Simulation summary

Formula	Symmetry	experimental value	Functional	Maximum site-projected spin moment [μB]
NiBr2	R-3m	ordered moment 2 μB (for Ni)	DFT-r2SCAN	1.544
CrGaS2Br2	Pmm2	-	LDA+U	2.931